[HSEsol] InN, +0.8% uniaxial strain along [0001]: computed smallest direct gap = 0.644 eV [lab value: unstrained InN (P63mc): band gap 0.7 eV (300 K, direct)]
[DFT (PBE)] orthorhombic ZrMo3Fe3Si6 (Cmm2), at 10 GPa (remark: not the ground state): longest distance from Fe to its first shell of neighbours = 2.661 Å, change in volume = -4.996 %
[RPBE] orthorhombic PbZrO3 (Amm2), -1.5% biaxial strain in the (100) plane: computed band gap = 2.80 eV
[DFT (PBEsol)] monoclinic Mg2CdHgTe4 (Cm), +1.5% biaxial strain in the (001) plane: longest distance from Te to its first shell of neighbours = 2.846 Å, strain normal to the (001) plane = -1.851 %
[DFT (PBEsol)] TiSe2, sheet: mean distance to the nearest neighbour = 2.534 Å, height between the outermost atoms = 3.113 Å, lattice constant a = 3.464 Å, mean distance from the Ti site to its 6 nearest neighbours = 2.534 Å
[PET-MAD-S 1.6 (machine-learned potential)] TiNbN2 (C2/m) (remark: without LO-TO splitting): highest zone-center phonon = 606 cm-1
[DFT (PBE)] hexagonal Ni2Co3Al5 (P-6m2): magnetic moment = 0.55 μB/atom
[HSE06@PBE] cubic PbHfO3 (Pm-3m): computed smallest direct gap = 3.535 eV [lab value: PbHfO3 (perovskite, Pbam): band gap 3.4 eV (optical measurement)]